{"compound": "K2GeBr6", "space_group": "P4/mnc, tetragonal", "method": "r²SCAN", "V/N [Å³/atom]": 31.2}
{"compound": "barium lead zirconium oxide (BaPbZr2O6)", "space_group": "Amm2, orthorhombic", "system": "at 9 GPa", "method": "PET-OMAD-S (machine-learned potential)", "V/N [Å³/atom]": 13.7}
{"compound": "BiSbSe2", "space_group": "P3m1, trigonal", "method": "PBEsol+D3(BJ)", "enthalpy of formation [eV per atom]": -0.31}
{"compound": "WTaSi2", "space_group": "P-6m2", "method": "DFT-LDA", "enthalpy of formation [eV per atom]": -0.22}
{"compound": "strontium tin oxide (SrSnO3)", "space_group": "P4/mbm, tetragonal", "system": "-0.8% biaxial strain in the (001) plane", "method": "GGA-PBE", "V/N [Å³/atom]": 13.7, "expt.": "unstrained SrSnO3 (Pnma): volume = 13.07 Å³/atom (diffraction)"}
{"compound": "Fe2CoPt intermetallic", "space_group": "Cmcm, orthorhombic", "system": "+4.5% shear strain between [010] and [100]", "method": "GGA-PBEsol", "avg. NN distance r_NN [Å]": 2.415, "minimum distance from Pt to its nearest neighbors [Å]": 2.490, "longest Pt–X distance (X = first-shell neighbor) [Å]": 2.933}
{"compound": "ordered Sn0.5Ge0.5O", "space_group": "P4/nmm, tetragonal", "method": "DFT-LDA", "V/N [Å³/atom]": 14.9}
{"compound": "lead titanium hafnium oxide (PbTi2HfO6)", "space_group": "P4/mmm, tetragonal", "method": "GGA-PBE", "ρ [g/cm3]": 8.130, "avg. NN distance r_NN [Å]": 2.096, "a-axis lattice constant [Å]": 3.805, "unit-cell edge length c [Å]": 8.146, "Hf-site bond length averaged over the 12 nearest neighbours [Å]": 2.508}